compound & symmetry & functional & mean atomic volume [Å^3/atom] & lab value \\
\hline
rock-salt TiN & Fm-3m & PBE & 10 & volume = 9.49 Å³/atom (diffraction) \\